Computed values

Crystal; Space group; System; Functional; Remark; Result; experimental value
Sr2SmIn; Fm-3m; -; WC; -; net spin moment 1.7 μB/atom; -
GeSnO2; P4mm; -; rev-vdW-DF2; -; lowest zone-center optical phonon frequency (negative if imaginary) 70.31 cm⁻¹; -
ZnAl2O4; Pnma; -; PBE; -; volume 10 Å³ per atom; ZnAl2O4 (Fd-3m): volume = 9.44 Å³/atom (diffraction)
bcc Co; -; -; LDA; -; net spin moment 1.7 μB/atom; saturation moment per atom = 1.41 μB (bcc)
V4C3N; Pm-3m; lattice parameters set to Ti4C3N values; PBEsol; -; "density of states N(E) averaged over approximately EF ± 0.2 eV 0.703 states/eV per atom; largest on-site spin moment 0.000 Bohr magnetons"; -
GaAl6Sb7; I-4m2; +1% biaxial strain in the (001) plane; PET-OMat-S (machine-learned potential); -; "E(ε) − E(0) 1.421 meV per atom; average in-plane stress (tensile positive) 0.745 GPa"; -
Rb4NiO3; P-1; -; r²SCAN; -; net spin moment 0.2 μB/atom; -
LiPd7; Fm-3m; -; PBE; doubtful; density of states N(E) averaged over approximately EF ± 0.2 eV 1.442 states/eV per atom; -
MoPt; P4/mmm; lattice parameters set to CoPt values; r²SCAN; -; "density of states N(E) averaged over approximately EF ± 0.2 eV 1.032 states/eV per atom; mean Fermi speed 4.314 10⁵ m/s"; -
tetragonal LiInO2; -; -; SCAN; -; hole effective mass (harmonic mean over directions) 0.946 m0; -
SnSi5; P3m1; on the lattice of GeSi5; PBEsol; -; "elastic stiffness coefficient c33 199.0 GPa; elastic stiffness coefficient c44 42.41 GPa; Poisson's ratio νH in the Hill approximation 0.331; longitudinal sound speed in the polycrystalline material 6.871 km s⁻¹; transverse elastic wave velocity in the polycrystal 3.455 km s⁻¹; Debye temperature ΘD from the average sound velocity 421.9 K"; -
Sc4Al3N7; Immm; biaxially strained by -1.2% in the (001) plane; MACE-MPA-0 (machine-learned potential); -; "E(ε) − E(0) 4.701 meV per atom; average in-plane stress (tensile positive) -6.217 GPa"; -
tetragonal BaTiO3; P4mm; -; PBEsol; -; volume 13 Å³ per atom; volume = 12.85 Å³/atom (diffraction)
InGa2Al3N6; P3m1; -1% [0001] uniaxial strain; PBEsol; -; "hole effective mass (harmonic mean over directions) 0.761 m0; E(ε) − E(0) 1.176 meV per atom; σ_uniaxial (tensile > 0) -3.118 GPa"; -
W2MoSi6; C222; biaxially strained by +3% in the (001) plane, cell otherwise fixed; HSE06; -; computed min. direct gap 0.732 eV; -
Ca3Hf3Ge2C2; P-4m2; -; PET-MAD-S 1.6 (machine-learned potential); -; lowest zone-center optical phonon frequency (negative if imaginary) 48.24 cm⁻¹; -